Simulation summary

With r2SCAN, we obtain for Zr₆MnBi₂ (P6̄2m, No. 189) a crystal density of 8.30 g/cc, an energy relative to the most stable decomposition products of -25 meV/atom, an energy of cohesion of 5.00 eV/atom and an electronic DOS g(EF) of 0.55 per eV per atom.
Calculations on magnesium aluminum oxide spinel (Fd3̄m, No. 227) with HSE06 yield an atomic volume of 9.4 Å³/atom. Measurements on it find a volume of 9.87 Å³/atom (diffraction).
With r2SCAN, we obtain for fluorite-type iron disilicide an atomic volume of 12.9 Å³/atom. Measurements on FeSi2 (P4/mmm) find a volume of 12.47 Å³/atom (diffraction).
Calculations on Fe₆GeB₂ (Immm, No. 71) with r2SCAN yield an enthalpy of formation of -0.09 eV/atom.
With r2SCAN, we obtain for YAl3Ge3 (R-3) a crystal density of 4.20 g/cc, an energy relative to the most stable decomposition products of -5 meV/atom, an energy of cohesion of 4.14 eV/atom and an electronic DOS g(EF) of 0.11 per eV per atom.
Calculations on Pr₄CoSn₈ (Pmm2, No. 25) with r2SCAN yield a K0 of 59 GPa.
With r2SCAN, we obtain for the (210) face of Ho₃AlC₃ (Pmma, No. 51) a work function Φ of 2.94 eV.
With r2SCAN+rVV10, we obtain for Ag₂HgSnSe₂S₂ (C2, No. 5) an enthalpy of formation of -0.28 eV/atom.
Calculations on C₁₆H₁₀N₂ (P2₁/c, No. 14) with G0W0 with the Bethe-Salpeter equation (from r2SCAN) yield a lowest zero-momentum exciton energy EX (G0W0/BSE) of 1.97 eV, a calculated Eb of the optical-gap exciton of 1.78 eV and a binding energy Eb of the lowest singlet exciton (G₀W₀ bands) of 1.78 eV.
Calculations on La₅Sb₄S (I4/m, No. 87) with the RPA on formation and cohesion (on r2SCAN's orbitals) yield an ACFDT-RPA formation energy of -1.55 eV/atom.
Calculations on TlDyS₂ (R3̄m, No. 166) with the Wannier-Mott model (on r2SCAN's masses and permittivity) (remark: by the Wannier-Mott model) yield a binding energy Eb of the lowest singlet exciton (G₀W₀ bands) of 0.082 eV.
Calculations on Zr₄TaAl₃ (I4/mcm, No. 140) with r2SCAN yield an atomic volume of 19.9 Å³/atom.
With r2SCAN, we obtain for Zr₂Ni₇ (C2/m, No. 12) a calculated energy gap of 0.00 eV.
With r2SCAN, we obtain for the (10-12) surface of HfPdAs (P-62m) a work function Φ of 4.42 eV.
With r2SCAN, we obtain for Ca4YO(BO3)3 (Cm) an enthalpy of formation of -3.24 eV/atom.
Calculations on P2-NaCoO2 (P63/mmc) with r2SCANh yield an atomic volume of 9.2 Å³/atom.
Calculations on MgZrN2 (I41/amd) with AFQMC on cohesion (against r2SCAN) yield an AFQMC correction to the cohesive energy of 0.07 eV/atom.
Calculations on ScFeCo₂ (R3̄m, No. 166) with revTPSS yield an enthalpy of formation of -0.22 eV/atom.
Calculations on AlSiTe (R3̄m, No. 166) with AFQMC on cohesion (against r2SCAN) yield an AFQMC correction to the cohesive energy of 0.09 eV/atom.
With r2SCAN, we obtain for the (001) face of EuIr₂Si₂ (I4/mmm, No. 139) a work function Φ of 2.39 eV.
With r2SCAN, we obtain for Ca3RuO6 (R-3) a shear modulus of 45 GPa and an E of 118 GPa.
Calculations on ordered Ga₀.₂₅Al₀.₇₅As (P4̄3m, No. 215) with HSE06 yield a calculated smallest direct band-gap energy Eg,dir of 2.08 eV. In experiments on Ga0.25Al0.75As (alloy, F-43m), the smallest direct gap is 2.42 eV (300 K, Schottky barrier photoresponse).
Calculations on the (100) face of titanium(IV) oxysulfate (TiO(SO₄)) (P2₁2₁2₁, No. 19) with r2SCAN yield a surface formation energy of 0.50 J/m^2.
Calculations on the (311) face of Gd₂CdSe₄ (Fd3̄m, No. 227) with r2SCAN yield a surface formation energy of 0.60 J/m^2.
Calculations on the (101̄0) face of digallium triselenide (Ga₂Se₃) (R3̄c, No. 167) with r2SCAN yield an E_vac − E_VBM of 6.14 eV.
Calculations on YGa₃S₆ (R3̄, No. 148) with HSE06 yield a calculated smallest direct band-gap energy Eg,dir of 2.63 eV.
Calculations on Sr₄Mn₃O₁₀ (Cmce, No. 64) with r2SCAN+U yield a reduction limit V_red (vs. Li) of 2.42 V and a theoretical Li capacity of the first reduction plateau of 34 mAh/g.
Calculations on MnFe₃Co₄ (Im3̄m, No. 229) (compare: elements) with RPBE yield a volume V from the Hammer–Hansen–Nørskov functional (RPBE) of 11.96 Å³/atom, an energy of formation E_f at the RPBE level of -0.102 eV/atom and a largest atomic magnetic moment calculated with the RPBE functional of 3.11 μB.
Calculations on the (100) face of L10 CoNi with r2SCAN yield a work function Φ of 4.52 eV.
With r2SCAN, we obtain for FeCo₃Ni₃ (R3, No. 146) a K0 of 215 GPa.
With r2SCAN, we obtain for Ho₃Cu₄Ge₄ (Immm, No. 71) a shear modulus of 76 GPa and an E of 186 GPa.
Calculations on the (210) face of ordered Mg₀.₅Cd₀.₅Te (P4̄m2, No. 115) with r2SCAN yield a surface formation energy of 0.42 J/m^2.